DFT results

formula  space group  system  method  remark  result  lab value
orthorhombic perovskite RbNbO3  -  -  DFT (PBEsol)  -  maximum first-shell O–neighbour separation r_max 2.005 Å  -
rock-salt TiN  Fm-3m  -  DFT (PBE)  doubtful  formation energy -1.70 eV/atom  formation enthalpy -81 kcal/mol, or -1.76 eV/atom (NaCl type)
stannite-type Cu2CdSiTe4  -  -  DFT (PBEsol)  -  calculated min. direct gap 0.358 eV  -
ordered In0.5Al0.5N  I-42d, tetragonal  -  DFT (PBEsol)  -  formation energy -0.74 eV/atom  -
AgInSTe  C2, monoclinic  ordered variant in C2  MACE-MPA-0+D3(BJ) (machine-learned potential)  -  average volume per atom 28.5 A^3/atom  -
ZrTiMo2Si8  Pm  -  PET-OMAD-S (machine-learned potential)  -  average volume per atom 14.4 A^3/atom  -
wurtzite MgSe  P63mc, hexagonal  under +5.4% shear between [0001] and [11-20]  DFT (PBEsol)  -  average nearest-neighbour interatomic distance 2.564 Å; distance from magnesium to the closest atom in its first coordination shell 2.564 Å; maximum first-shell Mg–neighbour separation r_max 2.577 Å  -
HfSiC2  P63mc, hexagonal  -  HSE06@PBE  -  calculated E_gap 1.87 eV  -
GaAl2PAs2  I-4m2, tetragonal  under biaxial strain of +2% in the (001) plane  DFT (r2SCAN)  -  calculated E_gap 1.58 eV  -
VSiC2  P63mc  -  PET-OMat-S (machine-learned potential)  without LO-TO splitting  highest Γ-point phonon frequency 753 cm^-1  -
PbGeO2  Cmc21, orthorhombic  -  HSE06@PBE  -  calculated E_gap 2.36 eV  -
Ba2YCu5S6  C2/m, monoclinic  under biaxial strain of +1.5% in the (100) plane  MACE-MPA-0 (machine-learned potential)  -  average volume per atom 21.1 A^3/atom  -
ordered AlAs0.75Sb0.25  P3m1, trigonal  -  HSE06@PBE  -  calculated min. direct gap 1.250 eV  -
MnP-type PdSi  Pnma, orthorhombic  -  PET-OMAD-S (machine-learned potential)  -  average volume per atom 14.5 A^3/atom  volume 14.65 Å³/atom (diffraction)
IrSi  P213  +0.5% uniaxial strain along [001]  DFT (PBEsol)  -  average volume per atom 13.2 A^3/atom  unstrained IrSi (Pnma): volume 13.99 Å³/atom (diffraction)
ordered W0.75Mo0.25S0.75Se1.25  Cm, monoclinic  under biaxial strain of -1.6% in the (100) plane  PET-OMAD-S+D3(BJ) (machine-learned potential)  -  average volume per atom 17.5 A^3/atom  -